huanzalaite (magnesium tungsten oxide) by r²SCANh -> static dielectric constant 13 [observed: static permittivity = 18 (298 K, component eps11, 5-500 kHz)]
orthorhombic calcium silicon nitride by B3LYP -> volume 12 Å³/atom [observed: volume = 12.11 Å³/atom (150 K, diffraction)]
AsI3 in R-3 by rVV10 (remark: it relaxed far from the starting structure) -> formation energy -0.2 eV/atom [observed: formation enthalpy = -58.2 kJ/mol (D0_5, trigonal, 298 K)]
hexagonal lanthana by revTPSS -> formation energy -3.4 eV/atom [observed: formation enthalpy = -1793.7 kJ/mol, or -3.7181 eV/atom (A-type, 298 K)]
sulvanite Cu3VS4 in P-43m by LAK -> lattice constant a 5.468 Å [observed: a = 5.398 Å (cubic)]
spinel cadmium indate by MS2 -> lattice constant a 9.196 Å [observed: a = 9.167 Å (spinel)]
L12 Zr3Al by MS2 -> lattice constant a 4.362 Å [observed: a = 4.372 Å (Cu3Au type)]
cubic Laves phase HfCo2 by r²SCAN+D3 -> volume 13 Å³/atom [observed: volume = 13.68 Å³/atom (diffraction)]
2-manganese tetraphosphide by revPBE+D3 -> formation energy -0.5 eV/atom
EuCdGeSe4 in Ama2 by r²SCAN+D3 (remark: in its own antiferromagnetic order) -> magnetic moment 0.0 μB/atom
YTe3 (yttrium tritelluride) in Cmcm by revPBE (remark: it relaxed far from the starting structure) -> lattice constant a 4.407 Å, lattice constant b 32.165 Å, lattice constant c 4.331 Å
Yb2Ni12P7 in P-6 by r2SCAN -> volume 12 Å³/atom [observed: volume = 12.36 Å³/atom (diffraction)]